Compound, Symmetry, Case, lab value, Theory, Remark, Calculated E_g^dir [eV]
WSeTe, P-3m1, "sheet, 3 layers", -, HSE06@PBE, -, 1.911
(11-20)-oriented ordered Ga0.8Al0.2Sb surface, "R3m, no. 160", 6.5 Å film, "Ga0.8Al0.2Sb (alloy, F-43m): band gap 0.94 eV (300 K, cast ingot, p-type 8.6e17 to 2.8e18 cm-3, optical)", PBE0, "doubtful: the step to a band edge, which was taken from another method's bands, may not hold here", 1.441
InGaP2, Pmn21, "(100) surface, 6.1 Å film", "bulk Ga0.5In0.5P (alloy, F-43m): band gap 1.9 eV (298 K, direct, disordered, lattice-matched to GaAs, spectroscopic ellipsometry)", HSE06@PBE, -, 2.192
(100)-oriented Ge5Si surface, "Imm2, no. 44", "8.1 Å film, hydrogen-capped", -, PBE0@PBE, -, 2.529
lautite (AsCuS), -, "(100) surface, 5.6 Å film", -, r2SCAN+SOC, -, 0.496
SrPbF4, R-3m, "(11-20) surface, 4.1 Å film", -, GGA-PBEsol, -, 5.292
(001)-oriented indium arsenide surface, "Pa-3, no. 205", 7.5 Å film, bulk InAs (F-43m): band gap 0.35 eV (bulk), HSE03, "doubtful: the cells may differ in a second way, such as a distortion that only some of them made, so their differences needn't come from the stated change", 1.563
ordered GaTe0.5Se0.5, "P63mc, no. 186", "free-standing 2D crystal, 1 layer", "GaTe0.5Se0.5 (alloy, monoclinic, C2/m): band gap 1.8 eV (nanostructure, photoluminescence)", SCAN, -, 1.652